Simulation summary

With PET-MAD-S 1.6 (machine-learned potential), we obtain for orthorhombic HfSi3C2Ge2 (Cmm2, orthorhombic) a ΔEf of 0.14 eV/atom.
Calculations on a freestanding sheet of GeSSe with GGA-PBE yield a ΔEf of -0.16 eV/atom.
Calculations on cubic Zr6Pd6NiSi16 (Fm-3m, cubic) with GGA-PBE yield a ΔEf of -0.40 eV/atom.
With GGA-PBEsol, we obtain for rhombohedral Sc4IrCuZn2 (R-3m, rhombohedral) a ΔEf of -0.53 eV/atom.
With DFT-LDA, we obtain for trigonal In2GaAs3 (P3m1, trigonal) a ΔEf of -0.22 eV/atom.
With PET-MAD-S 1.6 (machine-learned potential), we obtain for cubic perovskite AgMgF3 a ΔEf of -2.78 eV/atom.
Calculations on GaAlSe3 (C2/m) with r²SCAN yield a ΔEf of -0.77 eV/atom.
Calculations on InScN2 (P3m1) with SevenNet-0 (machine-learned potential) yield a ΔEf of -0.83 eV/atom.
In experiments on SiC (F-43m), the formation enthalpy is -62.7 kJ/mol (3C, 298 K). Calculations on 3C-SiC (F-43m, cubic) with WC (remark: doubtful: it includes the strain energy of another functional's geometry) yield a ΔEf of -0.26 eV/atom.
Calculations on CdHgSTe (Pmm2) with MS2 (remark: doubtful: it includes the strain energy of another functional's geometry) yield a ΔEf of -0.29 eV/atom.
Calculations on hexagonal NbZrN2 (P-6m2, hexagonal) with GGA-PBE yield a ΔEf of -1.43 eV/atom.
Calculations on tetragonal NbSiP (P4/nmm, tetragonal) with GGA-PBEsol yield a ΔEf of -0.78 eV/atom.
Calculations on monoclinic WMoS2Se2 (Pm, monoclinic) with GGA-PBE (remark: doubtful: it includes the strain energy of another functional's geometry) yield a ΔEf of -0.78 eV/atom.
With SCAN, we obtain for SiSn (Pm-3m) (remark: doubtful: it includes the strain energy of another functional's geometry) a ΔEf of 0.69 eV/atom.
With MACE-MPA-0 (machine-learned potential), we obtain for Cr3Ge (Cmmm) a ΔEf of 0.18 eV/atom.
Measurements on BiSCl (Pnma) find a formation enthalpy of -208 kJ/mol (give or take 0.023, at 298 K, from decomposition pressures). With DFT-LDA, we obtain for demicheleite-(Cl) (BiSCl) a ΔEf of -0.99 eV/atom.
Calculations on Ba2ZrTiO6 (Fm-3m) with GGA-PBE yield a ΔEf of -3.31 eV/atom.
Calculations on tetragonal TiSe2 (P42/nmc, tetragonal) with r²SCAN (remark: doubtful: it includes the strain energy of another functional's geometry) yield a ΔEf of -0.88 eV/atom.
With GGA-PBE, we obtain for rhombohedral In2Al2NSb3 (R3m, rhombohedral) a ΔEf of 0.09 eV/atom.
Calculations on monoclinic BaHf2O5 (C2/m, monoclinic) with SevenNet-0+D3(BJ) (machine-learned potential) yield a ΔEf of -3.48 eV/atom.
With PET-OMat-S (machine-learned potential), we obtain for In4Al3P3As4 (R3m) a ΔEf of -0.34 eV/atom.
Calculations on hexagonal NaZnP (P63mc, hexagonal) with PBE+D3(BJ) (remark: doubtful: it includes the strain energy of another functional's geometry) yield a ΔEf of -0.36 eV/atom.
With MACE-MPA-0 (machine-learned potential), we obtain for Ba7CaZr8O24 (Pm-3m) a ΔEf of -3.36 eV/atom.
In the lab, Al3Pt2 (P-3m1) shows a formation enthalpy of -475 kJ/mol (quoted from the de Boer and Pretorius compilations). Calculations on trigonal Al3Pt2 (P-3m1, trigonal) with MACE-MPA-0 (machine-learned potential) yield a ΔEf of -0.99 eV/atom.
Calculations on monoclinic SbAl5P3As3 (Cm, monoclinic) with r²SCAN (remark: doubtful: it includes the strain energy of another functional's geometry) yield a ΔEf of -0.46 eV/atom.
With PET-OMAD-S (machine-learned potential), we obtain for HfSi2N4 (P21/m) a ΔEf of -1.28 eV/atom.
In the lab, ErAs (Fm-3m) shows a formation enthalpy of -1.64 eV/atom (NaCl structure). With SevenNet-0 (machine-learned potential), we obtain for cubic ErAs (Fm-3m, cubic) a ΔEf of -1.51 eV/atom.
Calculations on orthorhombic Hf3VCN3 (Amm2, orthorhombic) with MACE-MPA-0 (machine-learned potential) yield a ΔEf of -1.45 eV/atom.
Calculations on trigonal Li2CuI3 (P-3m1, trigonal) with GGA-PBEsol yield a ΔEf of -0.93 eV/atom.
Calculations on hexagonal ScTi6Nb (P-6m2, hexagonal) with r2SCAN+rVV10 (remark: doubtful: it includes the strain energy of another functional's geometry) yield a ΔEf of 0.06 eV/atom.
With r²SCAN, we obtain for orthorhombic NiGe2 (Cmce, orthorhombic) a ΔEf of -0.10 eV/atom.
With RPBE, we obtain for hexagonal TaWMoP3 (P-6m2, hexagonal) (P-6m2 ordered phase, 0% dissimilar pairs) (remark: doubtful: it includes the strain energy of another functional's geometry) a ΔEf of -0.61 eV/atom.